Calculated properties

1. CaRh2Al2 (P4/nmm): PET-MAD-S 1.6 (machine-learned potential) incompressibility 100 GPa
2. CsCaAt₃ (Cmcm): PET-MAD-S 1.6 (machine-learned potential) incompressibility 12 GPa
3. MgCd2Hg2Te5 (F222), Bi substituting for Te (next to 4 Hg), 1 in 15: HSE06 calculated largest eigenvalue gap in the neighborhood of the Fermi level 0.575 eV, calculated E_gap (HOMO-LUMO) 0.000 eV
4. digallium pentatelluride(101) (I4/m), 15.4 Å thick film: HSE06 calculated direct band gap 1.710 eV; vs observed: Ga2Te5 (I4/m): smallest direct gap = 1.36 eV (film, optical absorption corrected for scattering)